At the OFR2 level, SrLaAu2Sb2 (space group P-3m1, trigonal) (remark: doubtful: it includes the strain energy of another functional's geometry) shows an E_form of -0.97 eV/atom.

At the optPBE-vdW level, Ag4TiGeS6 (space group P1) (remark: doubtful) shows a harmonic mean of the directional hole effective masses of 2.755 m_0.

At the rVV10 level, Te2O3F2 (space group P-1, triclinic) ((001)-plane biaxial strain: -1%) shows a V/N of 14.3 Å³ per atom.

According to r²SCAN+D3(BJ)-ATM, Mg3Al2O6 (space group R3m, rhombohedral) has an E_form of -3.02 eV/atom.

At the DFT-r2SCAN level, MgScHf2N (space group P4/mmm, tetragonal) shows a crystallographic density Dx of 8.229 g/cc, a mean nearest-neighbour distance of 2.412 angstrom, a unit-cell parameter a of 4.446 angstrom, a unit-cell parameter c of 4.494 angstrom and an average Hf-site bond length (2 nearest neighbors) of 2.223 angstrom.

At the CAM-B3LYP+SOC level, CsAgPo (space group P4/nmm, tetragonal) ((001)-plane biaxial strain: +3%) shows a V/N of 41.4 Å³ per atom.

At the DFT-PBEsol level, AuF (space group I41/amd) shows an average electron effective mass of 1.53 m_0.

At the vdW-DF3-opt1 level, PdIrGe (space group P6_3mc, hexagonal) shows an average DOS within approximately ±0.2 eV of the Fermi level of 0.414 states/eV per atom.

According to DFT-r2SCAN, MgCu2In2S5 (space group Cm, monoclinic) ((010)-plane biaxial strain: +4.5%) has a lowest Γ-point phonon frequency excluding acoustic modes (imaginary reported as negative) of 50.79 cm-1.

At the DFT-r2SCAN level, InGa3AlN5 (space group R3m) (-0.8% biaxial strain in the (0001) plane) shows a lowest Γ-point phonon frequency excluding acoustic modes (imaginary reported as negative) of 68.21 cm-1.

At the rev-vdW-DF2 level, 1T-HfS2 (space group P-3m1, trigonal) (under uniaxial strain of +0.75% in the [11-20] direction) shows a V/N of 22.3 Å³ per atom.

According to DFT (LDA), GaAlB2N4 (space group Pm) (-1.5% biaxial strain in the (010) plane) has a calculated band gap of 4.10 eV.

According to DFT-PBEsol, Hf4SiC2As (space group P-6m2, hexagonal) (constrained to the Ti4SiC2As lattice) has a room-temperature resistivity of 19.4 micro-ohm cm.

At the DFT-HSE06 level, Ba2ZnCuP2 (space group P-6m2, hexagonal) shows a V/N of 24.2 Å³ per atom.

According to DFT-r2SCAN, Ge2MnSe4 (space group R-3m, rhombohedral) (pressurized to 3 GPa) has a net magnetic moment μ of 0.52 μB/atom.

According to DFT-r2SCAN, Hg3SeTe2 (space group P-4m2, tetragonal) (constrained to the Cd3SeTe2 lattice) has a mean nearest-neighbour distance of 2.760 angstrom and an average Hg-site bond length (4 nearest neighbors) of 2.779 angstrom.

According to PBEsol+SOC, L21 MnFe2Ga (remark: not the ground state) has an average DOS within approximately ±0.2 eV of the Fermi level of 1.647 states/eV per atom, a largest on-site spin moment of 1.986 μ_B and a maximum absolute m_orb over all atomic sites of 0.087 μ_B.

When Cu2GeS3 (high-temperature, F-43m) is measured, the density is 4.45 g/cm³. According to DFT-r2SCAN, Cu2GeS3 (space group Imm2, orthorhombic) has a unit-cell parameter a of 3.749 angstrom, a b-axis lattice constant of 11.10 angstrom, a unit-cell parameter c of 5.276 angstrom, a crystallographic density Dx of 4.474 g/cc and a mean nearest-neighbour distance of 2.247 angstrom.

At the mBEEF level, NaScSe2 (space group R-3m, rhombohedral) shows a V/N of 23.1 Å³ per atom.

According to DFT-HSE06, Sn2SiC (space group P3m1, trigonal) (remark: without LO-TO splitting) has a maximum zone-center phonon frequency (no LO-TO splitting) of 558 cm-1.

According to DFT-PBEsol, CsAuBr6 (space group R-3, rhombohedral) has an E_form of -0.61 eV/atom.

At the DFT-PBEsol level, Mg2Cd2HgTe5 (space group Imm2) shows a harmonic mean of the directional hole effective masses of 0.232 m_0, a Hill shear modulus of 12.90 GPa, a Hill Young's modulus EH of 34.87 GPa, a polycrystalline Poisson's ratio ν (Hill average) of 0.351 and a longitudinal wave speed cL in a polycrystal of 3.213 km s⁻¹.

According to DFT-HSE06, Li3PSe4 (space group Pmn2_1, orthorhombic) has a lowest Γ-point phonon frequency excluding acoustic modes (imaginary reported as negative) of 44.89 cm-1.

According to N12, Na2CdSiSe4 (space group I-42m, tetragonal) has an elastic constant C13 of 13.81 GPa, an elastic constant C33 of 82.87 GPa, an elastic constant C44 of 11.55 GPa, a polycrystalline Poisson's ratio ν (Hill average) of 0.302, a longitudinal wave speed cL in a polycrystal of 3.196 km s⁻¹ and a transverse acoustic velocity vT in polycrystalline form of 1.702 km s⁻¹.

As measured, SrCaC2O6 (Pmc21) has a volume of 12.24 Å³/atom (diffraction). According to BLYP, SrCaC2O6 (space group R-3, rhombohedral) has a V/N of 14.0 Å³ per atom.

At the DFT-r2SCAN level, Li2InAlS4 (space group I-4, tetragonal) shows an average electron effective mass of 0.40 m_0.

According to DFT-HSE06, InAl4PAs4 (space group R3m) (+1.5% uniaxial strain along [0001], other dimensions held) has a calculated minimum direct band gap of 1.739 eV.

At the CHGNet 0.3.0 (machine-learned potential) level, SrGeNb2O8 (space group C2/m, monoclinic) (remark: without LO-TO splitting) shows a maximum zone-center phonon frequency (no LO-TO splitting) of 864 cm-1.

According to AM05, Zr2GaC (space group C2/m, monoclinic) has an average DOS within approximately ±0.4 eV of the Fermi level of 0.403 states/eV per atom.

According to AM05, RbNa2As (space group Fm-3m, cubic) has an elastic constant C44 of 7.75 GPa, a polycrystalline Poisson's ratio ν (Hill average) of 0.297, a longitudinal wave speed cL in a polycrystal of 3.181 km s⁻¹, a transverse acoustic velocity vT in polycrystalline form of 1.710 km s⁻¹ and a θD from elastic constants of 190.0 K.

According to DFT-r2SCAN, Mg2CdZnO4 (space group R-3m, rhombohedral) (pressurized to 10 GPa) has a relative change in volume ΔV/V0 of -5.182 %.

At the MACE-MPA-0 (machine-learned potential) level, Hf6Ga2C (space group P4/mmm, tetragonal) shows an elastic constant C44 of 91.26 GPa, a polycrystalline Poisson's ratio ν (Hill average) of 0.278, a longitudinal wave speed cL in a polycrystal of 4.392 km s⁻¹, a transverse acoustic velocity vT in polycrystalline form of 2.437 km s⁻¹ and a θD from elastic constants of 305.2 K.